Within r2SCAN, the yttrium magnesium hydride Y₅Mg₃H₈ (P4/mmm, #123) is found to have a magnetic moment per atom of 0.00 μB/atom.
V2WO8 (C2) was studied in r2SCAN, where its ρ equals 4.98 g/cm^3, its formation energy with respect to competing phases equals 41 meV atom⁻¹ and its cohesion energy equals 6.01 eV/atom.
CeIr2Sn2 (P4/nmm) was studied in r2SCAN, where its incompressibility equals 135 GPa.
Within HSE06, thiogallate-type cadmium aluminum sulfide is found to have a computed bandgap of 3.94 eV. When CdAl2S4 (I-4) is measured, the band gap is 3.94 eV (single crystal, 85 K, transmittance and reflectance).
Cu₃Sr₂O₄Cl₂ (I4/mmm, #139) was studied in PBE, where its mean atomic volume equals 18.0 Å^3/atom. When Cu3Sr2O4Cl2 (I4/mmm) is measured, the volume is 17.07 Å³/atom (diffraction).
the cesium potassium zinc arsenide CsK₂Zn₃As₃ (P6̄2m, #189) was studied in HSEsol, where its computed bandgap equals 1.01 eV.
Within PBE, triclinic Al₁₁Mn₄ is found to have an E_form of -0.26 eV/atom. In the lab, it shows a formation enthalpy of -318.1 kJ/mol.
Co₆HfBP₃ (P6̄m2, #187) was studied in r2SCAN, where its mean atomic volume equals 10.7 Å^3/atom.